First-principles data

LDA predicts that trigonal In2GaP3 (P3m1) has a computed band gap Eg of 0.45 eV.
PBEsol gives an ultrathin sheet of Bi5SbSeTe8 a computed band gap Eg of 0.75 eV.
PBE predicts that tetragonal RbGeBr2I (P4/mmm) has a computed band gap Eg of 0.44 eV.
PBEsol predicts that orthorhombic HfTi3O8 (C222) (-2% biaxial strain in the (001) plane) has a computed band gap Eg of 2.18 eV.
AM05+U gives LiZnSb (P63mc) (-2.4% uniaxial strain along [010]) a computed band gap Eg of 0.36 eV.
PBEsol predicts that orthorhombic CuAl4 (Ccce) (on the lattice of PtAl4) has a computed band gap Eg of 0.00 eV.
PBE predicts that monoclinic MgZn3O4 (Cm) has a computed band gap Eg of 1.28 eV. Experimentally, MgZn3O4 (alloy, P63mc) has a band gap of 3.83 eV (film, optical absorption).
PBE+D3(BJ) predicts that chalcopyrite CGSe (+1% uniaxial strain along [001], other dimensions held) (remark: doubtful: the gap is so narrow that the bands may be crossed or inverted) has a computed band gap Eg of 0.14 eV. In experiments on unstrained CuGaSe2 (chalcopyrite, I-42d), the band gap is 1.68 eV (300 K).
HSE06 gives trigonal AlSbO4 (aluminium antimonate) (P3121) (at 6 GPa) a computed band gap Eg of 4.24 eV.
PBE predicts that monoclinic CuP2 (copper diphosphide) (P21/c) (-0.5% biaxial strain in the (010) plane) has a computed band gap Eg of 0.82 eV. In experiments on unstrained CuP2 (P21/c), the band gap is 1.55 eV (optical absorption edge at room temperature).
revPBE predicts that rhombohedral HfNbCN (R3m) has a computed band gap Eg of 0.00 eV.
HSE06@PBE gives trigonal GaAlN2 (P3m1) (-1.5% biaxial strain in the (0001) plane) a computed band gap Eg of 4.07 eV.
PBE predicts that tetragonal MnO2 (manganese(IV) oxide) (P42nm) (-0.5% uniaxial strain along [110]) has a computed band gap Eg of 0.47 eV. Experimentally, unstrained MnO2 (β, P42/mnm) has a band gap of 0.26 eV.
HSE06@PBE predicts that paraguanajuatite (bismuth triselenide) (+1.6% biaxial strain in the (0001) plane, other dimensions held) has a computed band gap Eg of 0.54 eV. Experiment gives unstrained Bi2Se3 (rhombohedral, R-3m) a band gap of 0.3 eV (single crystal).
PBEsol predicts that trigonal HgZnS2 (P3m1) (+1% biaxial strain in the (10-10) plane) has a computed band gap Eg of 0.31 eV.
HSE06 predicts that TiPtSi (F-43m) (on the lattice of TiNiSi) has a computed band gap Eg of 1.82 eV.